Formula & Symmetry & System & Theory & Remark & Result & experimental value \\
\hline
BiSbSe3 & - & point defect As_{Se} (next to 3 Sb) in a sheet, 1 in 21 & PBEsol & doubtful: the moment doesn't fit the electron count, so bands are partly filled on this k-mesh & total spin moment per cell 0.861 μB; largest single-site spin moment (m_max) 0.060 μB & - \\
VNbCN & P3m1 & - & TPSS & - & DOS within ~0.4 eV of EF 0.503 states/eV per atom & - \\
TlIn & R-3m & (11-20) surface, 5.2 Å film & LDA (VWN) & - & DOS within ~0.2 eV of EF 0.605 states/eV per atom & - \\
zinc-blende CdSe & - & - & r2SCAN+D3(BJ) & - & aggregate compressional wave velocity VP 3.637 km/s; S-wave velocity of the polycrystalline material 1.632 km/s; Debye temperature from elastic constants 179.8 K & CdSe (P63mc): longitudinal speed of sound = 3.68 km/s (polycrystal, 295 K, ultrasonic pulse-echo), transverse speed of sound = 1.622 km/s (polycrystal, 295 K, ultrasonic pulse-echo), Debye temperature = 180 K \\
SiC & P-6m2 & sheet, 3 layers & LDA & - & energy of cleavage 0.28 J m-2 & - \\
W2S3Se & Pmn21 & - & PBE+D3(BJ) & - & a 3.185 Å; b lattice parameter 12.35 Å; unit-cell edge length c 5.509 Å & - \\
Na2HgO2 & I4/mmm & point defect F_{i}^×, 25-atom cell & PBE & - & theoretical widest gap in the density of states around EF 1.904 eV; theoretical occupied-unoccupied gap 0.000 eV & - \\
SrSO3 & P21/m & - & PBE & - & highest Gamma-point phonon wavenumber of the calculated cell 918.6 cm^-1 & - \\
NbTiS4 & P-6m2 & neutral Ti-on-Nb antisite, 24-atom cell, from the pure elements & PBE & doubtful: it includes the strain energy of another functional's geometry & formation energy -0.16 eV & - \\
CaCN2 & R-3m & (11-20) surface, 7.4 Å film & LAK & - & E_vac − E_VBM 4.75 eV & - \\
bcc Fe & - & (1 1 1) surface, 10.6 Å film & PBE & - & magnetization M 2.38 μ_B/atom & - \\
alpha-Ge3N4 & - & point defect V_{N}^× (site 3 of 4), 28-atom cell & LDA & doubtful & total spin moment per cell 0.327 μB; largest single-site spin moment (m_max) 0.106 μB & - \\
NbTi & Cmmm & (100) surface, 8.1 Å film & rev-vdW-DF2 & doubtful: it includes the strain energy of another functional's geometry & specific surface energy 2.16 J m-2 & - \\
MgCd & P3m1 & - & LDA & - & DOS within ~0.4 eV of EF 0.376 states/eV per atom & - \\
Ni3IrGe2Si2 & I4mm & point defect Si_{Ge}^× (6-fold site), 32-atom cell, from the pure elements & PET-OMat-S (machine-learned potential) & - & formation energy -0.57 eV & - \\
dhcp Al & P63/mmc & (0001) surface, 16.5 Å film & r2SCAN & - & E_vac − EF 4.13 eV & Al (Fm-3m): work function = 4.2 eV (approximate) \\